Simulation summary

formula, symmetry, system, method, remark, result, measured
intermetallic W₂MnPtNi₂, P4mm, +1.6% biaxial strain in the (100) plane, PET-OMat-S (machine-learned potential), -, cell volume per atom 14 Å³/atom, -
sodium manganese tin selenide Na₂MnSnSe₄, I4̄, -, TASK, -, CBM effective mass 1.65 m0, -
Ba3Al2O6, I4/mmm, -, SevenNet-0 (machine-learned potential), without LO-TO splitting, top zone-centre optical mode 657 cm-1, -
Hf₃TiC₂Te₂, P3̄m1, -, SevenNet-l3i5 (machine-learned potential), -, bulk modulus K 148 GPa, -
intermetallic Ti₄CoCu₃, I4mm, "+1.6% biaxial strain in the (001) plane, other dimensions held", EAM (force field), -, "energy relative to the unstrained structure 5.134 meV per atom; average in-plane normal stress (+ tensile, − compressive) 3.339 GPa", -
MoMnAs, P4/nmm, +1.5% uniaxial strain along [100], PET-OMat-S (machine-learned potential), -, energy relative to the unstrained structure 0.486 meV per atom; uniaxial stress (tension positive) 0.686 GPa, -
yttrium silver selenide YAgSe₂, R3̄m, -, DFT-PBEsol, -, cell volume per atom 23 Å³/atom, -
bismuth selenide Bi₃Se₄, R3̄m, +2% uniaxial strain along [0001], r2SCAN+D3(BJ), -, cell volume per atom 29 Å³/atom, unstrained Bi3Se4 (R-3m): volume 29.67 Å³/atom (diffraction)
Te₂Se, P6₃mc, "+3% uniaxial strain along [0001], other dimensions held", r2SCAN+D3(BJ), -, CBM effective mass 0.13 m0, -
MgZr4InC2, P-6m2, -, DFT-r2SCAN, -, a-axis lattice constant 3.347 Å; c-axis length 15.48 Å; crystal density 5.838 g cm⁻³; mean nearest-neighbor separation 2.538 Å, -
nickel silicide Ni₅Si, Cmmm, -, OFR2, doubtful: it includes the strain energy of another functional's geometry, formation energy per atom -0.3 eV/atom, -
intermetallic NiCuAl₄, C2/m, -, DFT (LDA), -, cell volume per atom 13 Å³/atom, -
Mg₆Zn₃HgS₂Te₈, Cm, -1% biaxial strain in the (100) plane, PET-MAD-S 1.6+D3(BJ) (machine-learned potential), -, "energy relative to the unstrained structure 1.459 meV per atom; average in-plane normal stress (+ tensile, − compressive) -0.800 GPa", -
magnesium aluminum phosphide MgAl₂P₂, P6₃/mmc, -, DFT-r2SCAN, -, C44 38.40 GPa; isotropic Poisson ratio (VRH) 0.236; polycrystalline longitudinal sound velocity 7.773 km/s; transverse wave speed cT in a polycrystalline solid 4.567 km/s; Debye characteristic temperature from elastic data 560.8 K, -
chalcopyrite MgSiP₂, I4̄2d, -4.5% uniaxial strain along [110], DFT-HSE06, -, theoretical band gap Eg 2.1 eV, unstrained MgSiP2 (I-42d): band gap 2.2 eV
rhenium molybdenum telluride Re₂MoTe₆, C2/m, at 6 GPa, r2SCAN+rVV10, -, cell volume per atom 23 Å³/atom, -